Computed values

formula, space group, system, method, remark, result, measured
TaAlGe, Cmcm, -, PBEsol, -, formation energy -0.2 eV/atom, -
Ba3Cr2O8, R-3m, -, PBEsol, -, density of states within about 0.4 eV of the Fermi level 0.398 states/eV per atom; spin polarisation near the Fermi level 97.96 %; largest spin moment on one atom 0.699 μB, -
orthorhombic MgPb2SbAs, Cmc2_1, -, SCAN, -, calculated smallest direct gap 0.321 eV, -
Pb4GeSi7, P3m1, on the lattice of Sn4GeSi7, PBEsol, -, density of states within about 0.4 eV of the Fermi level 0.302 states/eV per atom, -
tetragonal AlW2Nb, P4/mmm, ordered P4/mmm structure with 67% unlike-atom pairs, HSE06, -, calculated band gap 0.0 eV, -
trigonal niobium hemicarbide (Nb2C), P-3m1, -, r²SCAN, -, density of states within about 0.2 eV of the Fermi level 0.335 states/eV per atom, -
rhombohedral RuKS3, R-3m, -, r²SCAN, "doubtful: the cells may differ in a second way, such as a distortion that only some of them made, so their differences needn't come from the stated change", reflectance at 589 nm 33.47 %; extinction coefficient at 589 nm 1.698; refractive index at 193 nm 2.006; extinction coefficient at 193 nm 1.429, -
cubic trichromium silicide (Cr3Si), Fm-3m, -, optB86b-vdW, -, density of states within about 0.2 eV of the Fermi level 0.885 states/eV per atom; mean Fermi velocity 2.784 10⁵ m/s; spin polarisation near the Fermi level -2.13 %; shear modulus (Hill average) 87.30 GPa; Young's modulus (Hill average) 230.5 GPa; elastic constant C11 281.7 GPa, "Cr3Si (Pm-3n): shear modulus = 137 GPa, Young's modulus = 351 GPa"
monoclinic magnesium tin nitride (MgSnN2), Cm, -, r²SCAN, -, shear modulus (Hill average) 64.20 GPa; Young's modulus (Hill average) 165.8 GPa; Poisson's ratio (Hill average) 0.292; longitudinal speed of sound in a polycrystal 6.556 km/s; transverse speed of sound in a polycrystal 3.555 km/s, -
Ni9InSn2, P4/mmm, -, PBEsol, -, density of states within about 0.4 eV of the Fermi level 1.032 states/eV per atom; spin polarisation near the Fermi level -7.40 %; largest spin moment on one atom 0.104 μB, -
monoclinic SbS2, C2/m, (001) in-plane biaxial strain of -1.5%, HSE06+D3(BJ), -, calculated smallest direct gap 2.145 eV, -
orthorhombic W3Hf2Ta3, Immm, -, r²SCAN, -, volume 18 Å³/atom, -
In2SnAs, P63/mmc, -, optPBE-vdW, -, volume 27 Å³/atom, -
NpPd2Ge2, I4/mmm, -, HSE06, -, volume 19 Å³/atom, -
TaCoSi, R-3m, -, SevenNet-l3i5 (machine-learned potential), -, formation energy -0.3 eV/atom, -
tetragonal AlCo2Ta2, P4/mbm, -, r²SCAN, -, lattice constant a 6.821 Å; lattice constant c 3.059 Å; density 11.82 g/cm³; mean distance to the nearest neighbour 2.504 Å, -
monoclinic Al2Ag3Co2, C2/m, -, r²SCAN, -, formation energy 0.1 eV/atom, -
orthorhombic AlFe5Ti6, Immm, -, SevenNet-0 (machine-learned potential), -, volume 13 Å³/atom, -
NbW3Se5Te3, P3m1, -, HSE06+D3(BJ), -, density of states within about 0.4 eV of the Fermi level 0.198 states/eV per atom, -
rhombohedral TcCaF6, R-3, -, PBEsol, -, volume 18 Å³/atom, -
monoclinic TaVS4, P2/c, -, PBEsol, -, formation energy -0.9 eV/atom, -
tetragonal HfZnO3, I4/mcm, -, LDA, -, volume 12 Å³/atom, -
orthorhombic GaInO3, Cmc2_1, (010) in-plane biaxial strain of +2%, LAK, -, calculated band gap 2.3 eV, "unstrained GaInO3 (β-Ga2O3 type, C2/m): band gap = 3.3 eV (approximate)"
orthorhombic Fe3Re13, Amm2, -, vdW-DF2, -, magnetic moment 0.1 μB/atom, -
tetragonal Al3AgEu, I4mm, -, PBEsol, without LO-TO splitting, highest zone-center phonon 339 cm-1, -
monoclinic Cu8PtFe2, C2/m, -, PBEsol+SOC, -, "density of states within about 0.4 eV of the Fermi level 0.556 states/eV per atom; largest spin moment on one atom 2.617 μB; largest orbital moment on one atom, in size 0.058 μB", -
Li2InNiF8, Cmmm, -, r2SCAN+rVV10, -, largest spin moment on one atom 0.916 μB, -
MgPt2, Pnma, -, HISS, -, calculated band gap 0.0 eV, -
tetragonal MnAg2SiSe4, I-4, -, PET-OMat-S (machine-learned potential), -, shear modulus (Hill average) 15.17 GPa; Young's modulus (Hill average) 41.36 GPa; elastic constant C11 65.41 GPa; elastic constant C12 44.41 GPa; elastic constant C13 43.52 GPa; elastic constant C33 60.51 GPa, -
tetragonal MoW6Nb, P4/mmm, -, mBEEF, -, density of states within about 0.2 eV of the Fermi level 0.383 states/eV per atom, -
monoclinic Co2Nb3TiSi4, C2, -, PBEsol, -, volume 14 Å³/atom, -
hexagonal Al3Co2W3, P-62m, (11-20) in-plane biaxial strain of +2.4%, SOGGA, -, volume 14 Å³/atom, -